Simulation summary

F$_{2}$Ge (space group P2$_{1}$2$_{1}$2$_{1}$) was studied in rev-vdW-DF2, where its cell volume per atom equals 15.8 A^3/atom. Measurements on F2Ge (P212121) find a volume of 16.73 Å³/atom (diffraction). AlLiLu$_{4}$Se$_{8}$ (space group F$\bar{4}$3m) was studied in PET-MAD-S 1.6 (machine-learned potential), where its cell volume per atom equals 25.7 A^3/atom. FeNb$_{2}$O$_{9}$Sr$_{3}$ (space group P$\bar{3}$m1) was studied in PBE+U, where its lattice parameter a equals 5.730 Å and its unit-cell parameter c equals 7.032 Å. ordered CoGe$_{0.5}$Si$_{0.5}$ (space group P2$_{1}$) was studied in CHGNet 0.3.0 (machine-learned potential), where its cell volume per atom equals 11.6 A^3/atom. Within PBE+D3(BJ), ReSSe (space group P-1) (-1% biaxial strain in the (001) plane) (remark: doubtful) is found to have an average electron effective mass of 1.22 m_e. ordered Cd$_{0.75}$Zn$_{0.25}$Te (space group Cm) was studied in r2SCAN, where its cell volume per atom equals 33.5 A^3/atom. Within PBEsol, alpha-rhombohedral B (-1.5% uniaxial strain along [1-100]) is found to have a mean transverse strain ε$_{trans}$ of 0.255 %. Within GW (G0W0 from PBE), Ga$_{3}$InS$_{2}$Se$_{2}$ (space group P3m1) is found to have a calculated min. direct gap of 1.832 eV. Within PBEsol, Ru4SiPb (space group P-6m2) (remark: doubtful: it includes the strain energy of another functional's geometry) is found to have a formation energy of 0.38 eV atom⁻¹. Within PBEsol, half-Heusler ErNiSb (-2.25% biaxial strain in the (001) plane, other dimensions held) is found to have an average nearest-neighbour interatomic distance of 2.669 Å, a minimum first-shell distance around Sb of 2.669 Å and a longest Sb bond length in the first coordination shell of 2.669 Å. Within PBEsol, Hf$_{2}$KO$_{6}$Sc (space group Amm2) (at 5 GPa) (remark: doubtful) is found to have an average electron effective mass of 1.78 m_e. Within WC, Nb6CoCu (space group Pm-3) is found to have a cell volume per atom of 16.1 A^3/atom.